Formula; Space group; Method; Remark; Result; lab value
CaMnRuGe2; I-4m2; PET-OMat-S (machine-learned potential); -; "second-order elastic constant C44 50.49 GPa; Voigt-Reuss-Hill Poisson ratio ν_VRH 0.281; aggregate compressional wave velocity VP 4.880 km/s; transverse sound velocity vt of the polycrystalline aggregate 2.693 km/s; elastic Debye temperature θD 340.5 K"; -
Ba4Mg4Ag4AlGa3; R3m; PET-OMAD-S (machine-learned potential); -; "second-order elastic constant C44 7.33 GPa; maximum zone-centre phonon frequency ω_max of the modelled cell 296.9 cm-1; BaMgAgGa–BaMgAgAl mixing energy (R3m endmembers as reference) 0.106 meV/atom; Voigt-Reuss-Hill Poisson ratio ν_VRH 0.312; aggregate compressional wave velocity VP 3.250 km/s; transverse sound velocity vt of the polycrystalline aggregate 1.700 km/s"; -
strontium metasilicate; R-3m; rigid-ion Morse (force field); -; "second-order elastic constant C44 47.52 GPa; maximum zone-centre phonon frequency ω_max of the modelled cell 947.8 cm-1; Voigt-Reuss-Hill Poisson ratio ν_VRH 0.298; aggregate compressional wave velocity VP 7.135 km/s; transverse sound velocity vt of the polycrystalline aggregate 3.828 km/s; elastic Debye temperature θD 566.0 K"; -
V8Al4CN3; P-3m1; SevenNet-0 (machine-learned potential); -; "second-order elastic constant C44 30.69 GPa; Voigt-Reuss-Hill Poisson ratio ν_VRH 0.398"; -
YErNi6Si4; P6/mmm; PET-OMat-S (machine-learned potential); not the ground state; "second-order elastic constant C44 81.51 GPa; maximum zone-centre phonon frequency ω_max of the modelled cell 431.6 cm-1; YNi3Si2–ErNi3Si2 mixing energy (P6/mmm endmembers as reference) 0.171 meV/atom; Voigt-Reuss-Hill Poisson ratio ν_VRH 0.286; aggregate compressional wave velocity VP 5.926 km/s; transverse sound velocity vt of the polycrystalline aggregate 3.244 km/s"; -
Be2CuGaS4; I-42m; PET-MAD-S 1.6+D3(BJ) (machine-learned potential); -; "second-order elastic constant C44 65.61 GPa; Voigt-Reuss-Hill Poisson ratio ν_VRH 0.277; aggregate compressional wave velocity VP 6.583 km/s; transverse sound velocity vt of the polycrystalline aggregate 3.655 km/s; elastic Debye temperature θD 479.1 K"; -
Mn2Fe2Co3; I4/mmm; MEAM (force field); -; "second-order elastic constant C44 117.6 GPa; Voigt-Reuss-Hill Poisson ratio ν_VRH 0.327; aggregate compressional wave velocity VP 5.766 km/s; transverse sound velocity vt of the polycrystalline aggregate 2.924 km/s; elastic Debye temperature θD 430.5 K"; -
Zr4NbC2N3; R3m; PET-OMAD-S (machine-learned potential); -; "second-order elastic constant C44 174.8 GPa; Voigt-Reuss-Hill Poisson ratio ν_VRH 0.250"; -
Sc4ZnC2Bi; P-6m2; MACE-MPA-0 (machine-learned potential); -; "second-order elastic constant C44 39.75 GPa; Voigt-Reuss-Hill Poisson ratio ν_VRH 0.249; aggregate compressional wave velocity VP 4.958 km/s; transverse sound velocity vt of the polycrystalline aggregate 2.867 km/s; elastic Debye temperature θD 359.9 K"; -
zircon-type yttrium orthovanadate; -; DFT (PBEsol); -; "second-order elastic constant C44 45.87 GPa; Voigt-Reuss-Hill Poisson ratio ν_VRH 0.337; aggregate compressional wave velocity VP 6.925 km/s; transverse sound velocity vt of the polycrystalline aggregate 3.437 km/s; elastic Debye temperature θD 486.6 K"; "C44 = 48.3 GPa; YVO4 (I41/amd): Poisson's ratio = 0.33 (single crystal, Nd-doped)"
PdAuIn2; P4/mmm; PET-OMAD-S (machine-learned potential); -; "second-order elastic constant C44 18.86 GPa; Voigt-Reuss-Hill Poisson ratio ν_VRH 0.454; aggregate compressional wave velocity VP 3.151 km/s; transverse sound velocity vt of the polycrystalline aggregate 0.918 km/s; elastic Debye temperature θD 118.2 K"; -
BaSrGe2N4; I-4; MACE-MPA-0 (machine-learned potential); -; "second-order elastic constant C44 54.68 GPa; maximum zone-centre phonon frequency ω_max of the modelled cell 733.6 cm-1; Voigt-Reuss-Hill Poisson ratio ν_VRH 0.323; aggregate compressional wave velocity VP 5.403 km/s; transverse sound velocity vt of the polycrystalline aggregate 2.763 km/s; elastic Debye temperature θD 370.7 K"; -
Ta8Co; I4/mmm; EAM (force field); -; "second-order elastic constant C44 85.68 GPa; Voigt-Reuss-Hill Poisson ratio ν_VRH 0.353; aggregate compressional wave velocity VP 3.950 km/s; transverse sound velocity vt of the polycrystalline aggregate 1.881 km/s; elastic Debye temperature θD 243.6 K"; -
CsK2I3; I4/mmm; HSE06 hybrid DFT; -; "second-order elastic constant C44 3.13 GPa; Voigt-Reuss-Hill Poisson ratio ν_VRH 0.283; aggregate compressional wave velocity VP 2.271 km/s; transverse sound velocity vt of the polycrystalline aggregate 1.249 km/s; elastic Debye temperature θD 111.8 K"; -
Pd6AuIn8; R-3; PET-OMat-S (machine-learned potential); -; "second-order elastic constant C44 28.86 GPa; Voigt-Reuss-Hill Poisson ratio ν_VRH 0.358; aggregate compressional wave velocity VP 3.693 km/s; transverse sound velocity vt of the polycrystalline aggregate 1.739 km/s; elastic Debye temperature θD 212.6 K"; -
Mn2Fe5Co; P3m1; MACE-MPA-0 (machine-learned potential); -; "second-order elastic constant C44 59.55 GPa; Voigt-Reuss-Hill Poisson ratio ν_VRH 0.299; aggregate compressional wave velocity VP 5.781 km/s; transverse sound velocity vt of the polycrystalline aggregate 3.093 km/s; elastic Debye temperature θD 470.2 K"; -
BaSr2Lu4O9; R32; SevenNet-l3i5 (machine-learned potential); -; "second-order elastic constant C44 42.08 GPa; maximum zone-centre phonon frequency ω_max of the modelled cell 670.1 cm-1; Ba3Lu4O9–Sr3Lu4O9 mixing energy (R32 endmembers as reference) -3.845 meV/atom; Voigt-Reuss-Hill Poisson ratio ν_VRH 0.285; aggregate compressional wave velocity VP 4.986 km/s; transverse sound velocity vt of the polycrystalline aggregate 2.733 km/s"; -
FePt2Mn; Cmmm; MACE-MPA-0 (machine-learned potential); -; "second-order elastic constant C44 115.8 GPa; Voigt-Reuss-Hill Poisson ratio ν_VRH 0.327; aggregate compressional wave velocity VP 4.589 km/s; transverse sound velocity vt of the polycrystalline aggregate 2.329 km/s; elastic Debye temperature θD 319.8 K"; -
Au3Sn4; C2/m; SevenNet-l3i5 (machine-learned potential); -; "second-order elastic constant C44 6.92 GPa; Voigt-Reuss-Hill Poisson ratio ν_VRH 0.448; aggregate compressional wave velocity VP 2.685 km/s; transverse sound velocity vt of the polycrystalline aggregate 0.827 km/s; elastic Debye temperature θD 96.07 K"; -
Cr8N; P42/mnm; SevenNet-l3i5 (machine-learned potential); -; "second-order elastic constant C44 72.26 GPa; Voigt-Reuss-Hill Poisson ratio ν_VRH 0.365; aggregate compressional wave velocity VP 6.443 km/s; transverse sound velocity vt of the polycrystalline aggregate 2.971 km/s; elastic Debye temperature θD 442.7 K"; -
PdNi3; R-3m; MEAM (force field); -; "second-order elastic constant C44 66.44 GPa; Voigt-Reuss-Hill Poisson ratio ν_VRH 0.321; aggregate compressional wave velocity VP 5.463 km/s; transverse sound velocity vt of the polycrystalline aggregate 2.804 km/s; elastic Debye temperature θD 406.9 K"; -
La4Ag3Cu; P4/mmm; PET-OMAD-S (machine-learned potential); -; "second-order elastic constant C44 19.25 GPa; Voigt-Reuss-Hill Poisson ratio ν_VRH 0.411; aggregate compressional wave velocity VP 3.059 km/s; transverse sound velocity vt of the polycrystalline aggregate 1.187 km/s; elastic Debye temperature θD 135.9 K"; -
Ba4MgIn; P4/mmm; DFT (PBEsol); -; "second-order elastic constant C44 11.35 GPa; Voigt-Reuss-Hill Poisson ratio ν_VRH 0.226; aggregate compressional wave velocity VP 2.541 km/s; transverse sound velocity vt of the polycrystalline aggregate 1.512 km/s; elastic Debye temperature θD 139.9 K"; -
LiCu4Zn4; I4/mmm; SevenNet-0 (machine-learned potential); -; "second-order elastic constant C44 21.32 GPa; maximum zone-centre phonon frequency ω_max of the modelled cell 311.8 cm-1; Voigt-Reuss-Hill Poisson ratio ν_VRH 0.414; aggregate compressional wave velocity VP 3.668 km/s; transverse sound velocity vt of the polycrystalline aggregate 1.403 km/s; elastic Debye temperature θD 201.6 K"; -